Simulation summary

DFT (PBE) gives the (111) surface of Cu2O [Pn-3m] (9.8 Å film) a computed direct band gap of 0.525 eV. When bulk Cu2O (cuprite, Pn-3m) is measured, the band gap is 2.17 eV.
hybrid DFT (HSE06) gives ordered GeSe0.5Te0.5 (010) [Cm, no. 8] (thickness t = 4.0 Å) a conduction band minimum below the vacuum level of 3.9 eV.
DFT (PBEsol) gives ordered PtGe0.5Si0.5 (100) [Pmma, no. 51] (thickness t = 5.0 Å) an electronic DOS in a window of about ±0.2 eV centered on the Fermi energy of 0.167 states/eV per atom.
DFT (PBEsol) predicts that V substituting for Hf (3-fold site) in HfC [P63mc] (6.25% V) has a lattice constant a of 3.738 Å, a lattice constant c of 9.512 Å, an avg. dopant–NN distance (3 neighbors) of 1.952 Å and a per-atom volume change ΔV/V0 of 1.348 %.
SevenNet-l3i5 (machine-learned potential) gives IrPtSi2 (010) [P21/m, no. 11] (thickness t = 7.2 Å) a surface energy of 1.4 J/m^2.
DFT (LDA) gives a sheet of orthorhombic stannous selenide [Pnma, no. 62] (1-layer slab) an ionization potential (IP) of 4.6 eV. Measurements on SnSe (orthorhombic (GeS-type, Pnma)) find an ionisation energy of 4.92 eV ((100) face, XPS secondary cut-off).
rSCAN predicts that β-plumbous fluoride (111) (thickness t = 3.5 Å) has a conduction band minimum below the vacuum level of 3.2 eV.
PBE+D3 gives a sheet of tetragonal bismuth(III) oxyiodide [P4/nmm, no. 129] (3 layers thick) a conduction band minimum below the vacuum level of 4.7 eV.
DFT (PBEsol) gives Pb6S5Se [C2/m, no. 12] a formation energy from the elements of -0.6 eV per atom.
SevenNet-0 (machine-learned potential) gives a magnesium-on-lithium substitution (next to 1 Bi, 10 Li and 3 Sb) in BiLi6Sb [R-3m, no. 166] (-0.5% biaxial strain in the (0001) plane (cubic {111}), 1 in 24 substituted) a substitution energy E_sub of 0.6 eV.
DFT (r2SCAN) predicts that a neutral N vacancy (site 3 of 3) in Nb2W2CN3 [Pm] (24-atom cell, from the pure elements) has a defect formation energy of 3.3 eV.
DFT (LDA) predicts that marcasite-type nickel diarsenide (010) (thickness t = 11.5 Å) has an electronic DOS in a window of about ±0.2 eV centered on the Fermi energy of 0.494 states/eV per atom.
DFT (LDA) gives tetragonal hafnium(IV) oxide (100) (thickness t = 8.8 Å) a ⟨dNN⟩ of 2.036 Å, a film thickness t from the outermost nuclear positions of 7.190 Å and a shortest interatomic distance of 1.990 Å.
DFT (PBE) gives AgMgNiY2 [Cmmm, no. 65] a V/N of 23 Å³ per atom.
DFT (PBEsol) gives HgSSeZn (11-20) [P3m1, no. 156] (thickness t = 8.0 Å) a conduction band minimum below the vacuum level of 4.4 eV.
WC predicts that wurtzite zinc monosulfide (10-10) [P63mc, no. 186] (thickness t = 13.1 Å) has an ionization potential (IP) of 6.0 eV. When ZnS (phase not stated) is measured, the ionisation energy is 7.5 eV (photothreshold).
DFT (PBEsol) gives cristobalite silicon(IV) oxide (001) [P41212, no. 92] (thickness t = 8.8 Å) an ionization potential (IP) of 8.1 eV. When SiO2 (amorphous) is measured, the ionisation energy is 9.4 eV.
TPSS gives neutral interstitial boron in C49 hafnium digermanide (30 atoms/cell) an electronic DOS in a window of about ±0.4 eV centered on the Fermi energy of 0.293 states/eV per atom.
DFT (PBE) gives CaLa5 [C2/m] a shortest interatomic distance of 3.653 Å.
DFT (LDA) gives CCaFKO3 (11-20) [P-6m2, no. 187] (thickness t = 12.9 Å) an ionization potential (IP) of 6.0 eV.
DFT (r2SCAN) predicts that Pt2Si3 (0001) [P63/mmc, no. 194] (thickness t = 12.1 Å) has a surface energy of 1.3 J/m^2.
DFT (PBEsol) predicts that a neutral gallium-on-phosphorus antisite (site 2 of 5) in Al2AsGa4P5 [Pmm2, no. 25] (48-atom supercell, referenced to the pure elements) has a defect formation energy of 2.6 eV.
DFT (PBE) predicts that ordered Ta0.5Nb0.5C [R-3m, no. 166] has a lattice constant a of 3.168 Å and a lattice constant c of 15.53 Å.
SevenNet-l3i5 (machine-learned potential) gives Mn2Pt2SnSb [R3m] a GH of 24.29 GPa, a Young's modulus E in the Hill approximation of 68.00 GPa, a C11 of 147.3 GPa, a C12 of 94.71 GPa, a C13 of 94.85 GPa and a C33 of 152.7 GPa.